Task: estimate the LDA result for NaMg4LaSb4 (P2/m) (on the lattice of NaMg4LaBi4).
Answer: hole eff. mass (directional harmonic avg.) 0.239 m0

Task: estimate the PBE result for orthorhombic GaTlPAs (Pmm2, orthorhombic) ((001) plane strained biaxially by +1.5%).
Answer: atomic volume 26 Å3/atom

Task: estimate the LDA result for tetragonal Fe<sub>2</sub>YB<sub>2</sub> (I4/mmm, tetragonal) ((100) plane strained biaxially by -1.5%).
Answer: density of states N(E) averaged over approximately E<sub>F</sub> ± 0.2 eV 0.740 states/eV per atom, electron spin polarization in an energy window around E<sub>F</sub> -45.25 % and maximum spin magnetic moment on a single atom 0.752 μB

Q: What does PBE give for orthorhombic GeSi<sub>2</sub>O<sub>6</sub> (C222, orthorhombic)?
A: The formation enthalpy is -2.3 eV atom⁻¹.

Q: What does PBEsol give for NaCl-type SnS?
A: The mass per unit volume is 5.281 g cm⁻³, the average nearest-neighbor distance is 2.873 Å, the unit cell dimension a is 5.745 Å and the mean bond length between the S site and its 6 nearest neighbours is 2.873 Å.
Experimentally, it has a = 5.8 Å (diffraction). Experimentally, SnS (Pnma) has a density of 5.08 g/cm³ (288 to 298 K).

Q: What does r²SCAN give for MnZnS2 (P-3m1) (on the lattice of MnZnSe2)?
A: The net magnetization is 1.2 μB per atom.

Task: estimate the PBE result for rhombohedral NaAsF<sub>6</sub> (R-3, rhombohedral).
Answer: average electron effective mass 0.76 m0

Task: estimate the PBE+D3(BJ) result for In4SeS3 (P3m1).
Answer: bulk modulus 29 GPa